{"formula": "MnCu2Ga", "sg": "Fm-3m", "case": "(110) slab, d_slab = 6.2 Å", "xc": "BEEF-vdW", "net spin moment [μB/atom]": 0.96}
{"formula": "YZnGa3", "sg": "I4mm", "case": "(100) surface, 6.2 Å film", "xc": "r²SCAN", "remark": "doubtful", "near-Fermi-level density of states (DOS, window half-width ≈ 0.2 eV) [states/eV per atom]": 0.530}
{"formula": "LiTiP2O7", "sg": "P21", "case": "neutral O vacancy (site 6 of 7), 44-atom cell", "xc": "MS-PBEl", "total spin magnetic moment of the cell [μ_B]": 4, "highest spin moment of any atom [μ_B]": 0.917}
{"formula": "FePt2Zn", "sg": "P4/mmm", "case": "(110) surface, 9.8 Å film", "xc": "r²SCAN", "workfunction [eV]": 4.84}
{"formula": "Pt5Pd7", "sg": "Cm", "case": "neutral Pt monovacancy (site 1 of 5), 36-atom host supercell, Pd-rich regime", "xc": "r²SCAN", "defect formation enthalpy ΔHf [eV]": 0.91}
{"formula": "Fe7Pt6Pd", "sg": "P4/mmm", "xc": "HSE", "remark": "doubtful: the cell isn't fully relaxed", "near-Fermi-level density of states (DOS, window half-width ≈ 0.4 eV) [states/eV per atom]": 0.409, "spin polarization near EF [%]": -46.87, "highest spin moment of any atom [μ_B]": 3.553}
{"formula": "Mg7InSn2", "sg": "I4/mmm", "xc": "DFT-LDA", "remark": "doubtful: it includes the strain energy of another functional's geometry", "formation energy from the elements [eV atom⁻¹]": -0.14}
{"formula": "LiAg3Cl4", "sg": "I-42m", "xc": "WC", "electron band mass [mₑ]": 0.38}
{"formula": "RhAl3", "sg": "P4_2/mnm", "case": "neutral antisite Rh on the Al sublattice (8-fold site), 32-atom host supercell, Rh-rich regime", "xc": "HSE", "remark": "doubtful: it includes the strain energy of another functional's geometry", "defect formation enthalpy ΔHf [eV]": -1.41}
{"formula": "ZrWO4", "sg": "I4_1/amd", "case": "(110) slab, d_slab = 3.5 Å", "xc": "r²SCAN", "calculated bandgap energy [eV]": 0.00}
{"formula": "AlBiS2", "sg": "R-3m", "xc": "PET-OMAD-S (machine-learned potential)", "cell volume per atom [A^3/atom]": 21.5}
{"formula": "Rb2NaRuF6", "sg": "Fm-3m", "case": "(110) slab, d_slab = 12.0 Å", "xc": "GGA-PBEsol", "E_surf [J/m^2]": 0.40}
{"formula": "GaAl3PSb3", "sg": "Pm", "case": "In dopant on an Al site (site 1 of 3), 1 of 12 replaced", "xc": "r²SCAN", "length of lattice vector a [angstrom]": 6.979, "b-axis lattice constant [angstrom]": 4.231, "length of lattice vector c [angstrom]": 7.343, "average bond length at the dopant site (4 nearest neighbors) [angstrom]": 2.737, "volumetric strain based on volume per atom [%]": 1.132}
{"formula": "Ti3VC3", "sg": "Cmcm", "case": "neutral C monovacancy (site 1 of 2), 28-atom simulation cell", "xc": "r2SCAN+D3(BJ)", "remark": "doubtful: the average over energy may be far from the value at the Fermi level itself, and can even change the other way", "near-Fermi-level density of states (DOS, window half-width ≈ 0.4 eV) [states/eV per atom]": 0.451}
{"formula": "MgTe", "sg": "F-43m", "lab value": "band gap = 3.5 eV (quoted in the Experimental column of Table 1)", "xc": "evGW@r2SCAN", "calculated largest eigenvalue gap in the neighborhood of the Fermi level [eV]": 4.056, "calculated energy gap between occupied and unoccupied states [eV]": 4.056}
{"formula": "Ni3C", "sg": "P6_322", "case": "Cu dopant on a Ni site, 1 of 18 replaced", "xc": "r²SCAN", "near-Fermi-level density of states (DOS, window half-width ≈ 0.4 eV) [states/eV per atom]": 0.603}